Calculated properties

With hybrid DFT (HSE06), we obtain for rhombohedral NaCaMgInBr6 [No. 146] a calculated energy gap of 4.09 eV. With PBEsol0, we obtain for rhombohedral Y2CS [No. 160] (ε_biax = -1.5% in the (11-20) plane) a calculated energy gap of 1.61 eV. With PBEsol+D3, we obtain for rhombohedral Te2Se [No. 160] a calculated energy gap of 0.40 eV. Calculations on trigonal ordered AlP0.5As0.5 [No. 156] (ε_biax = -2.4% in the (0001) plane) with hybrid DFT (HSE06) yield a calculated energy gap of 2.24 eV. With hybrid DFT (HSE06), we obtain for hexagonal SnPbSeTe [No. 186] a calculated energy gap of 0.87 eV. Calculations on orthorhombic scandium yttrium nitride (Sc2YN3) [No. 63] with HISS+SOC yield a calculated energy gap of 1.49 eV. Calculations on orthorhombic ordered AuTe0.5S0.5 [No. 36] with hybrid DFT (HSE06) yield a calculated energy gap of 0.00 eV. With HSE06+D3(BJ), we obtain for CuSiO3 [Pmma] (remark: not the ground state) a calculated energy gap of 3.83 eV. In experiments on CuSiO3 (dehydrated dioptase, R-3), the band gap is 3.52 eV (powder, 300 K, UV-VIS reflectance). With HSEsol+SOC, we obtain for tetragonal intermetallic TiRh2Al [No. 139] a calculated energy gap of 0.00 eV. With hybrid DFT (HSE06), we obtain for Ba3SeTe2 [Immm] a calculated energy gap of 2.39 eV. With hybrid DFT (HSE06), we obtain for orthorhombic InAlAsSb [No. 25] (at a pressure of 1 GPa) a calculated energy gap of 0.88 eV. Calculations on tetragonal lanthanum palladium germanide (LaPdGe) [No. 109] with r2SCAN+rVV10 yield a calculated energy gap of 0.00 eV. With r2SCAN50, we obtain for trigonal cesium gold telluride (CsAu3Te2) [No. 164] a calculated energy gap of 5.03 eV. Calculations on rhombohedral lanthanum rhodium germanide (La2Rh3Ge) [No. 166] with r2SCAN+SOC yield a calculated energy gap of 0.00 eV. Calculations on monoclinic La2AgAuIn2Ga4 [No. 5] (ε_biax = -1.6% in the (001) plane) with hybrid DFT (HSE06) yield a calculated energy gap of 0.00 eV. Calculations on rhombohedral InAl5N4As2 [No. 146] (+2.4% (0001) biaxial strain, out-of-plane dimension fixed) with PBE0 yield a calculated energy gap of 2.10 eV. Calculations on monoclinic Ag2Al2SeS3 [No. 5] with hybrid DFT (HSE06) yield a calculated energy gap of 2.90 eV. With hybrid DFT (HSE06), we obtain for tetragonal InAsS4 [No. 82] a calculated energy gap of 3.08 eV. Calculations on tetragonal copper mercury tin telluride (Cu2HgSnTe4) [No. 121] (ε_biax = +2.25% in the (001) plane) with r2SCAN0 yield a calculated energy gap of 1.13 eV. With DSH, we obtain for trigonal MgCd2S2Te [No. 156] (ε_biax = +3% in the (0001) plane) a calculated energy gap of 1.65 eV. Calculations on rhombohedral InSbGeTe4 [No. 160] (ε_biax = -2% in the (0001) plane) with HSEsol+SOC (remark: doubtful: the gap is so narrow that the bands may be crossed or inverted) yield a calculated energy gap of 0.05 eV. Calculations on rhombohedral ordered Cd0.25Zn0.75Te [No. 160] with RS-DDH yield a calculated energy gap of 1.75 eV. Calculations on cubic intermetallic CaYCd2 [No. 225] with DFT (LDA) yield a calculated energy gap of 0.00 eV. With hybrid DFT (HSE06), we obtain for orthorhombic intermetallic TiTa2Ru [No. 71] a calculated energy gap of 0.00 eV. With DFT-PBEsol, we obtain for Ag2WS4 [I-42m] (+3% uniaxial strain along [100], other dimensions held) a calculated energy gap of 1.15 eV. Calculations on CuSnAsSe [R3m] with DFT (LDA) yield a calculated energy gap of 0.00 eV. With TASK, we obtain for wurtzite MgTe [No. 186] a calculated energy gap of 4.81 eV. As measured, MgTe (P63mc) has a band gap of 3.49 eV (β, wurtzite, direct). With mTASK, we obtain for Rb3TlCl4 [I4/mmm] (+3% biaxial strain in the (100) plane, other dimensions held) a calculated energy gap of 6.33 eV. With HSE12s, we obtain for trigonal titanium aluminum nitride (Ti6Al2N) [No. 164] a calculated energy gap of 0.00 eV. Calculations on tetragonal cesium ytterbium chloride (Cs2YbCl4) [No. 139] with rMS-RPBEl (remark: 4f levels left out) yield a calculated energy gap of 5.82 eV. Calculations on LiInTe2 [P-3m1] with DSH yield a calculated energy gap of 0.89 eV. As measured, LiInTe2 (chalcopyrite, I-42d) has a band gap of 1.46 eV. With M06-SX, we obtain for trigonal Pb5SnS5Te [No. 156] a calculated energy gap of 0.40 eV.